compound  space group  case  theory  remark  result  measured
Sn5PbSiO8  Imm2  -  PBEsol  doubtful: the cell and its end members may not have kept one structure  ΔH_mix relative to Sn6SiO8 (F-43m) and Pb6SiO8 (F-43m) -8.076 meV per atom  -
MgGeO3  No. 63  at the lattice parameters of MgSiO3  HSE06  -  calculated direct gap E_g,dir 6.189 eV  unstrained MgGeO3 (Pbca): optical gap = 5.68 eV (polycrystal, 295 K, diffuse reflectance)
Ba2SrLa3Ca6  No. 107  -  PBEsol  -  cell volume per atom 42.5 Å³/atom  -
InAl5As4P2  No. 156  -  PBEsol  -  calculated direct gap E_g,dir 1.605 eV  -
TaPtRhZn  No. 119  -  r²SCAN  -  ρ 15.23 g/cm^3; average distance from each atom to its closest neighbor 2.732 angstrom; lattice constant a 3.983 angstrom; c-axis length 7.480 angstrom; average Pt-site bond length (12 nearest neighbors) 2.760 angstrom  -
CaSnN2  No. 129  -  HSE06  -  calculated band gap 1.52 eV  CaSnN2 (R-3m): band gap = 2.3 eV (UV-vis diffuse reflectance)
FrPdH  No. 63  -  r²SCAN  -  minimum optical phonon frequency ω_min at the Γ point (imaginary modes negative) 26.63 cm^-1  -
Hf2ZrS4Te2  No. 156  -  HSE06  doubtful: it includes the strain energy of another functional's geometry  formation energy per atom -1.48 eV atom⁻¹  -